alpha-copper(II) arsenate in No. 14; r2SCAN meta-GGA; cell volume per atom 11.4 A^3/atom [lab value: volume 11.37 Å³/atom (diffraction)]
AlxIr1−xF3 (x = 0.5) in No. 167, chemically disordered alloy; r2SCAN meta-GGA; cell volume per atom 11.3 A^3/atom
ZnSnSbP in No. 122, chemically disordered alloy; r2SCAN+rVV10; cell volume per atom 26.4 A^3/atom
Zr2CO in No. 15; r2SCAN meta-GGA; cell volume per atom 12.6 A^3/atom
CoGeTe3 in No. 148; r2SCAN+rVV10; cell volume per atom 25.7 A^3/atom
CaxLa1−xNi2Ge2 (x = 0.75) in No. 139, chemically disordered alloy; r2SCAN meta-GGA; cell volume per atom 16.6 A^3/atom
GaxIr1−xAs (x = 0.733) in No. 216, chemically disordered alloy; r2SCAN meta-GGA; cell volume per atom 22.2 A^3/atom
Sc2Te1.125S1.875 in No. 70, chemically disordered alloy; r2SCAN+rVV10; cell volume per atom 24.2 A^3/atom